DFT results

Calculations on Y₃Ag₂Hg₃ in P6̄2m, No. 189 with r2SCAN+rVV10 yield a volume per atom of 23.5 Å³ per atom.

With r2SCAN+rVV10, we obtain for CaGa₂P₂ in P6₃/mmc, No. 194 a volume per atom of 20.7 Å³ per atom.

With optB86b-vdW, we obtain for Nb₃C₂Se₂ in R3̄m, No. 166 a volume per atom of 15.5 Å³ per atom.

Calculations on Cd₂SeI₂ in R3̄m, No. 166 with r2SCAN+rVV10 yield a volume per atom of 30.1 Å³ per atom.

With r2SCAN meta-GGA, we obtain for LiYS₂ in R3̄m, No. 166 a volume per atom of 20.4 Å³ per atom.

With r2SCAN meta-GGA, we obtain for BC in F4̄3m, No. 216 a volume per atom of 6.8 Å³ per atom.

Calculations on ZrVAs in I4/mmm, No. 139 with r2SCAN meta-GGA yield a volume per atom of 16.8 Å³ per atom.

Calculations on Na₂MgHgP in P4/nmm, No. 129 with r2SCAN+rVV10 yield a volume per atom of 24.0 Å³ per atom.

Calculations on BN in F-43m with r2SCAN+D4 yield a volume per atom of 5.8 Å³ per atom. As measured, BN (F-43m) has a volume of 5.91 Å³/atom (diffraction).

Calculations on YP2O6F in I212121 with r2SCAN meta-GGA yield a volume per atom of 14.6 Å³ per atom.

With DFT (PBEsol), we obtain for Li₂Ca₃Al₇ in R3̄m, No. 166 a volume per atom of 19.9 Å³ per atom.

Calculations on TlSbS₂ in R3, No. 146 with r2SCAN+rVV10 yield a volume per atom of 26.3 Å³ per atom. As measured, TlSbS2 (P-1) has a volume of 26.66 Å³/atom (diffraction).